Q: What does HSE06 give for neutral antisite S on the Hg sublattice (S(Hg)) (site 2 of 3) in CdHg6MgS8 (space group P-42m, no. 111) (supercell of 32 atoms)?
A: The calculated widest gap near the Fermi level is 1.155 eV and the calculated gap between filled and empty levels is 1.155 eV.

Task: estimate the r2SCAN result for Ca incorporated on the Lu sublattice (Ca(Lu)) in M-fergusonite LuNbO4 (1-in-4 replacement).
Answer: calculated widest gap near the Fermi level 4.160 eV and calculated gap between filled and empty levels 0.000 eV

Q: What does PBEsol give for Se incorporated on the N sublattice (Se(N)) in pyrite-type GeN2 (space group Pa-3, no. 205) (1-in-16 replacement)?
A: The calculated widest gap near the Fermi level is 1.060 eV and the calculated gap between filled and empty levels is 0.000 eV.

Q: What does HSE06 give for neutral antisite P on the Be sublattice (P(Be)) in BeP2Sr2 (space group Cmc2_1, no. 36) (supercell of 30 atoms)?
A: The calculated widest gap near the Fermi level is 0.621 eV and the calculated gap between filled and empty levels is 0.000 eV.

Q: What does r2SCANh give for GaMgN3Sn (space group Cc, no. 9)?
A: The calculated widest gap near the Fermi level is 2.404 eV and the calculated gap between filled and empty levels is 2.404 eV.

Task: estimate the GW (G0W0@r2SCAN) result for Cu2S3Si (space group Cmc2_1, no. 36).
Answer: calculated widest gap near the Fermi level 1.881 eV and calculated gap between filled and empty levels 1.881 eV
In experiments on Cu2S3Si (Cc), the band gap is 2.56 eV (powder).

Task: estimate the DD-r2SCANH result for N incorporated on the O sublattice (N(O)) in CCsF3O (space group P2_1/c, no. 14) (1-in-4 replacement).
Answer: calculated widest gap near the Fermi level 7.074 eV, calculated gap between filled and empty levels 7.074 eV, net spin moment of the cell 1 μB and largest spin moment on one atom 0.606 μB

Task: estimate the HSE06 result for AgO3Ta (space group R-3c, no. 167).
Answer: calculated widest gap near the Fermi level 3.309 eV and calculated gap between filled and empty levels 3.309 eV

Q: What does r2SCANh give for As2ClCu2F9 (space group P1, no. 1) (middle pair) (remark: not the ground state; doubtful)?
A: The calculated widest gap near the Fermi level is 2.678 eV.

Task: estimate the N12 result for Ge incorporated on the Bi sublattice (Ge(Bi)) in rhombohedral Bi2Te3 (1-in-14 replacement).
Answer: calculated widest gap near the Fermi level 0.416 eV and calculated gap between filled and empty levels 0.000 eV
Experiment gives undoped Bi2Te3 (R-3m) a band gap of 0.13 eV (298 K).

Task: estimate the r2SCAN0 result for a neutral Ni vacancy (V(Ni)) in double perovskite MnNiO6Sc2 (supercell of 40 atoms) (remark: not the ground state; doubtful).
Answer: calculated widest gap near the Fermi level 1.688 eV

Q: What does HSE06 give for a neutral H vacancy (V(H)) in AgCaH6Rh (space group F-43m, no. 216) (supercell of 72 atoms)?
A: The calculated widest gap near the Fermi level is 0.837 eV, the calculated gap between filled and empty levels is 0.825 eV, the net spin moment of the cell is 1 μB and the largest spin moment on one atom is 0.191 μB.